DFT results

compound & space group & system & lab value & theory & volume [Å³/atom] \\
\hline
Ta2W3N5 & P-6m2 & - & - & hybrid DFT (HSE06) & 10.3 \\
CdB2TiO6 & R-3, #148 & - & - & r2SCAN+rVV10 & 10.0 \\
Ba4Sb2O & I4mm, #107 & - & Ba4Sb2O (I4/mmm): volume 33.55 Å³/atom (diffraction) & SG4 & 35.1 \\
B2 MgAu & - & - & volume 17.48 Å³/atom (diffraction) & hybrid DFT (HSE06) & 17.7 \\
chalcopyrite SnMgP2 & - & - & - & DFT-PBEsol & 24.8 \\
SnAg2MgSe4 & I-42m, #121 & - & - & rMS-RPBEl & 28.1 \\
NbTa3As4S4 & Pm, #6 & - & - & DFT-PBEsol & 17.4 \\
RhAgS2 & R-3m, #166 & - & - & optB88-vdW & 19.7 \\
InTl2KF4 & Pm, #6 & - & - & DFT-PBEsol & 20.5 \\
Ag2HgGeTe4 & I-42m & +1% biaxial strain in the (100) plane & - & optPBE-vdW & 34.0 \\
wurtz-stannite Cu2MgSiSe4 & - & under uniaxial strain of +1.2% in the [010] direction & unstrained Cu2MgSiSe4 (Pmn21): volume 21.98 Å³/atom (293 K, diffraction) & DFT (LDA) & 21.4 \\
RbCsGeBrCl3 & Imm2, #44 & - & - & DFT-PBEsol & 33.4 \\
rocksalt PbSe & Fm-3m, #225 & under biaxial strain of -2.4% in the (110) plane & unstrained PbSe (Fm-3m): volume 28.67 Å³/atom (298 K, diffraction) & hybrid DFT (HSE06) & 28.5 \\
Zr4PdAg & Cmmm & - & - & optB88-vdW & 20.7 \\
Ag2SrP2 & I4/mmm, #139 & - & - & DFT-PBEsol & 19.3 \\
SnCdAsSb & R3m, #160 & under uniaxial strain of +3% in the [0001] direction & - & PBEsol+D3(BJ) & 30.4 \\
WZr2N & P63/mmc, #194 & - & - & HSEsol & 15.5 \\
Ga4N3As & P3m1, #156 & - & - & hybrid DFT (HSE06) & 13.8 \\
ZnLiCsS2 & I-4m2, #119 & - & - & DFT-PBEsol & 22.2 \\
NaAlI4 & I-4 & - & NaAlI4 (Pnma): volume 41.29 Å³/atom (diffraction) & hybrid DFT (HSE06) & 50.0 \\
MgSc2O4 & Fd-3m & - & - & OFR2 & 11.9 \\
InAlPSb & R3m & - & - & DFT-PBEsol & 27.0 \\
beta-Y2Si2O7 & - & - & volume 12.92 Å³/atom (280 K, diffraction) & DFT (r2SCAN) & 13.0 \\
Pd2SrSiP & I4mm, #107 & - & - & DFT (r2SCAN) & 18.0 \\
MoHfTiSi6 & P2, #3 & - & - & r2SCAN+SOC & 14.4 \\
NiCoTaHf & Amm2, #38 & - & - & hybrid DFT (HSE06) & 14.9 \\
SnSi3 & Cm & +3% biaxial strain in the (001) plane & - & r2SCAN-L & 24.2 \\
Pb5Sn3Rh4 & P-43m, #215 & under uniaxial strain of +2.4% in the [110] direction & - & hybrid DFT (HSE06) & 22.9 \\
Mg3BeS4 & I-42m, #121 & - & - & hybrid DFT (HSE06) & 20.3 \\
HfMoNi6 & P-6m2 & - & - & AM05 & 11.8 \\
Mo4N3 & Cmmm, #65 & - & - & hybrid DFT (HSE06) & 10.7 \\
AlGaIn4NP5 & Cm, #8 & - & - & PET-MAD-S 1.6 (machine-learned potential) & 22.1 \\